{"compound": "Tl3TaS4", "space_group": "I-43m", "method": "r2SCAN+rVV10", "unit cell dimension a [angstrom]": 7.652, "experimental value": "a = 7.67 Å (diffraction)"}
{"compound": "BaMgF4 (barium magnesium fluoride)", "space_group": "Cmc21", "method": "LDA", "unit cell dimension a [angstrom]": 4.042, "b lattice parameter [angstrom]": 14.153, "lattice parameter c [angstrom]": 5.713, "experimental value": "a = 4.124, b = 14.501, c = 5.817 Å (200 K, diffraction, on the paper's own axes)"}
{"compound": "cubic cadmium sulfide", "space_group": "F-43m", "method": "vdW-DF-cx", "unit cell dimension a [angstrom]": 5.843, "experimental value": "a = 5.818 Å"}
{"compound": "CaB4O7 (calcium tetraborate)", "space_group": "P21/c", "method": "optB88-vdW", "unit cell dimension a [angstrom]": 7.798, "b lattice parameter [angstrom]": 9.907, "lattice parameter c [angstrom]": 14.446, "crystallographic angle β [°]": 121.59}
{"compound": "monoclinic strontium chromate", "method": "rVV10", "unit cell dimension a [angstrom]": 6.782, "b lattice parameter [angstrom]": 7.428, "lattice parameter c [angstrom]": 8.647, "crystallographic angle β [°]": 126.74, "experimental value": "a = 7.065, b = 7.376, c = 6.741 Å (monazite-type, P21/n setting, powder XRD, on the paper's own axes)"}
{"compound": "orthorhombic SiS2", "space_group": "Ibam", "method": "r2SCANh", "unit cell dimension a [angstrom]": 5.810, "b lattice parameter [angstrom]": 9.907, "lattice parameter c [angstrom]": 5.539, "experimental value": "a = 5.564 Å (structure determination, on the paper's own axes)"}
{"compound": "rock-salt CaSe", "space_group": "Fm-3m", "method": "RPBE", "unit cell dimension a [angstrom]": 6.040, "experimental value": "a = 5.91 Å (host lattice for dilute Eu2+ doping)"}
{"compound": "Na3As-type sodium antimonide", "method": "r2SCAN-L", "unit cell dimension a [angstrom]": 5.294, "lattice parameter c [angstrom]": 9.409, "experimental value": "a = 5.366, c = 9.515 Å (hexagonal)"}
{"compound": "Na2Be4(B2O5)(BO3)2", "space_group": "P1", "method": "PBE+D3", "unit cell dimension a [angstrom]": 8.873, "b lattice parameter [angstrom]": 12.724, "lattice parameter c [angstrom]": 15.291, "lattice angle α [°]": 89.98, "crystallographic angle β [°]": 89.99, "lattice angle γ [°]": 69.49}
{"compound": "ZrI3", "space_group": "Pmmn", "method": "r2SCAN0", "unit cell dimension a [angstrom]": 6.716, "b lattice parameter [angstrom]": 13.096, "lattice parameter c [angstrom]": 7.575, "experimental value": "a = 6.679, b = 12.594, c = 7.292 Å (293 K, diffraction, on the paper's own axes)"}
{"compound": "Ba2YCu4O8", "space_group": "Cmmm", "method": "revPBE+D3", "unit cell dimension a [angstrom]": 3.890, "b lattice parameter [angstrom]": 27.102, "lattice parameter c [angstrom]": 3.834, "experimental value": "a = 3.871, b = 27.231, c = 3.84 Å (295 K, diffraction, on the paper's own axes)"}
{"compound": "Ruddlesden-Popper strontium orthotitanate", "method": "HSEsol", "unit cell dimension a [angstrom]": 3.849, "lattice parameter c [angstrom]": 12.436, "experimental value": "a = 3.89, c = 12.7 Å (Ruddlesden-Popper)"}
{"compound": "Fe2MnGa", "space_group": "Fm-3m", "method": "GGA-PBEsol", "unit cell dimension a [angstrom]": 5.615}
{"compound": "FeB-type thorium monosilicide", "method": "revTPSS", "unit cell dimension a [angstrom]": 7.936, "b lattice parameter [angstrom]": 4.085, "lattice parameter c [angstrom]": 5.858, "experimental value": "a = 7.88, b = 4.15, c = 5.89 Å (diffraction, on the paper's own axes)"}
{"compound": "In2Te3", "space_group": "Imm2", "method": "MS2", "unit cell dimension a [angstrom]": 4.386, "b lattice parameter [angstrom]": 13.209, "lattice parameter c [angstrom]": 6.260}
{"compound": "α-VIr", "space_group": "Cmmm", "method": "AM05", "unit cell dimension a [angstrom]": 5.757, "b lattice parameter [angstrom]": 6.655, "lattice parameter c [angstrom]": 2.774, "experimental value": "a = 5.791, b = 6.756, c = 2.796 Å (diffraction, on the paper's own axes)"}